Simulation summary

Task: estimate the DFT-HSE06 result for a neutral Na vacancy (site 1 of 2) in Na2CdPbO4 in P2/m (32-atom cell).
Answer: theoretical largest spacing between adjacent energy levels near the Fermi level 1.150 eV, theoretical ε(lowest unoccupied) − ε(highest occupied) 0.000 eV, net spin magnetic moment per cell 1 μB and largest on-site spin moment 0.163 μB

Q: What does HSE06+D3(BJ) give for the Se_{S} defect in KN2O2SF5 in P2_1/m (1 in 4)?
A: The theoretical largest spacing between adjacent energy levels near the Fermi level is 4.202 eV and the theoretical ε(lowest unoccupied) − ε(highest occupied) is 4.202 eV.

Task: estimate the DFT-r2SCAN result for the Sc_{Sn} defect in Sn6SiO8 in I-4m2 (1 in 12).
Answer: theoretical largest spacing between adjacent energy levels near the Fermi level 1.364 eV and theoretical ε(lowest unoccupied) − ε(highest occupied) 0.000 eV

Q: What does DD-r2SCANH give for the neutral Li_{i} defect in BSF in Amm2 (24-atom cell)?
A: The theoretical largest spacing between adjacent energy levels near the Fermi level is 3.585 eV and the theoretical ε(lowest unoccupied) − ε(highest occupied) is 0.000 eV.

Q: What does DFT-HSE06 give for the neutral V_{Ga} defect (site 1 of 2) in ScInGaN3 (scandium indium gallium nitride) in P3m1 (36-atom cell)?
A: The theoretical largest spacing between adjacent energy levels near the Fermi level is 0.508 eV, the theoretical ε(lowest unoccupied) − ε(highest occupied) is 0.508 eV, the net spin magnetic moment per cell is 3 μB and the largest on-site spin moment is 0.663 μB.

Q: What does DFT-PBEsol give for MgAuF5 in P-1?
A: The theoretical largest spacing between adjacent energy levels near the Fermi level is 2.444 eV and the theoretical ε(lowest unoccupied) − ε(highest occupied) is 2.277 eV.

Task: estimate the DFT-HSE06 result for the N_{Se} defect (site 3 of 3) in a sheet of ordered InTe0.25Se0.375S0.375 (1 in 6) (remark: doubtful).
Answer: theoretical largest spacing between adjacent energy levels near the Fermi level 1.100 eV

Task: estimate the DD-RSH-CAM result for a neutral Tl-on-K antisite in KTlS in P21/m (36-atom cell).
Answer: theoretical largest spacing between adjacent energy levels near the Fermi level 2.804 eV and theoretical ε(lowest unoccupied) − ε(highest occupied) 2.804 eV

Task: estimate the DFT (LDA) result for a neutral Mg-on-P antisite in a sheet of CaMgP2Se6 (30-atom cell) (remark: doubtful: the moment doesn't fit the electron count, so bands are partly filled on this k-mesh).
Answer: theoretical largest spacing between adjacent energy levels near the Fermi level 1.497 eV and theoretical ε(lowest unoccupied) − ε(highest occupied) 0.000 eV

Task: estimate the evGW0@PBEsol result for RhBiS in P213.
Answer: theoretical largest spacing between adjacent energy levels near the Fermi level 0.887 eV and theoretical ε(lowest unoccupied) − ε(highest occupied) 0.887 eV

Q: What does DFT-r2SCAN give for the Ge_{In} defect (site 2 of 2) in ordered In0.6Al0.4As in I-4m2 (1 in 9)?
A: The theoretical largest spacing between adjacent energy levels near the Fermi level is 0.648 eV and the theoretical ε(lowest unoccupied) − ε(highest occupied) is 0.000 eV.

Experiment gives undoped SnTiO3 (R-3) a band gap of 1.82 eV (powder, diffuse reflectance).
Q: What does DFT-HSE06 give for the Ga_{Sn} defect in SnTiO3 (tin titanium oxide) in P-1 (1 in 6)?
A: The theoretical largest spacing between adjacent energy levels near the Fermi level is 1.856 eV, the theoretical ε(lowest unoccupied) − ε(highest occupied) is 1.856 eV, the net spin magnetic moment per cell is 1 μB and the largest on-site spin moment is 0.161 μB.

Experimentally, SiC (R3m) has a band gap of 2.86 eV (21R, exciton energy gap, at 4.2 or 6 K).
Q: What does PBE0 give for 21R-SiC in R3m?
A: The theoretical largest spacing between adjacent energy levels near the Fermi level is 3.476 eV and the theoretical ε(lowest unoccupied) − ε(highest occupied) is 3.476 eV.

When CuAlSe2 (I-42d) is measured, the band gap is 2.7 eV (chalcopyrite, 298 K).
Task: estimate the PBEsol+U result for chalcopyrite CuAlSe2 in I-42d.
Answer: theoretical largest spacing between adjacent energy levels near the Fermi level 1.422 eV and theoretical ε(lowest unoccupied) − ε(highest occupied) 1.422 eV

Q: What does DFT-HSE06 give for the Na_{In} defect in InNbO4 (indium niobium oxide) in P2/c (1 in 4)?
A: The theoretical largest spacing between adjacent energy levels near the Fermi level is 3.213 eV, the theoretical ε(lowest unoccupied) − ε(highest occupied) is 0.158 eV, the net spin magnetic moment per cell is 2 μB and the largest on-site spin moment is 0.486 μB.

Q: What does SOGGA give for the Rb_{Cs} defect in Cs2ZnS2 (cesium zinc sulfide) in Ibam (1 in 12)?
A: The theoretical largest spacing between adjacent energy levels near the Fermi level is 2.490 eV and the theoretical ε(lowest unoccupied) − ε(highest occupied) is 2.490 eV.